Simulation summary

At the PBE level, CaZrO2S (P4/mmm) (remark: doubtful) shows a hole eff. mass (directional harmonic avg.) of 1.671 m0.
According to PBEsol, ScTaC2 (R-3m) (-0.8% biaxial strain in the (0001) plane) has a cell length a of 3.144 Å, a unit-cell parameter c of 15.84 Å, a theoretical density of 9.179 g cm⁻³, an average nearest-neighbor distance ⟨d_NN⟩ of 2.224 Å, a minimum first-shell distance around Ta of 2.202 Å and a longest Ta bond length in the first coordination shell of 2.202 Å.
According to PET-OMAD-S+D3(BJ) (machine-learned potential), SbScSe2Te (R3m) has an E_form of -0.80 eV atom⁻¹.
According to PBEsol, cotunnite-type BaH2 has a cell length a of 6.632 Å, a b-axis length of 4.110 Å, a unit-cell parameter c of 7.702 Å, a theoretical density of 4.408 g cm⁻³ and an average nearest-neighbor distance ⟨d_NN⟩ of 2.625 Å. Experiment gives BaH2 (Pnma) a = 6.792, b = 4.168, c = 7.858 Å (diffraction, on the paper's own axes) and a density of 4.21 g/cm³ (273 K, printed as specific gravity).
At the PBEsol level, Au4InBi (R3) (-3% biaxial strain in the (0001) plane) shows a volume per atom of 19.8 Å³/atom.
According to Stillinger-Weber (force field), Zn5SSe2Te2 (Imm2) (-0.8% uniaxial strain along [100]) has an E_strain of 0.518 meV per atom and an applied uniaxial stress (σ > 0 for tension) of -0.847 GPa.
At the PBEsol level, BaSrTi2O6 (Pmm2) (uniaxial strain ∥ [100]: +2.25%) shows a volume per atom of 12.4 Å³/atom.
According to GFN1-xTB (tight binding), graphite (C) (P63/mmc) (remark: doubtful: differences from other cells or methods may come from unequal k-meshes, smearings or other settings) has a softest optical mode frequency at q = 0 (negative if unstable) of -28.00 cm-1.